RbMnSb (P4/nmm): calculated and measured properties

Lattice constant c. Calculations give 8.561 Å with PBEsol and 8.511 Å with rev-vdW-DF2. In the lab it is 8.45 Å (powder, 9.9 K, neutron diffraction) and 8.464 Å (diffraction).

Lattice constant a. Calculations give 4.608 Å with rev-vdW-DF2 and 4.565 Å with PBEsol. Measurements give 4.717 Å (powder, 9.9 K, neutron diffraction) and 4.733 Å (diffraction).

Volume. Calculations give 27.59 Å³/atom with LDA, 29.74 Å³/atom with PBEsol, 31.78 Å³/atom with PBE, 30.13 Å³/atom with rev-vdW-DF2, 33.58 Å³/atom with SevenNet-0 (machine-learned potential), 32.78 Å³/atom with BEEF-vdW, 31.89 Å³/atom with r2SCAN, 31.03 Å³/atom with r2SCAN+rVV10, 31.46 Å³/atom with SCAN, 33.85 Å³/atom with PBE+U and 33.4 Å³/atom with PET-OMat-S (machine-learned potential). Measurements give 31.60 Å³/atom (diffraction).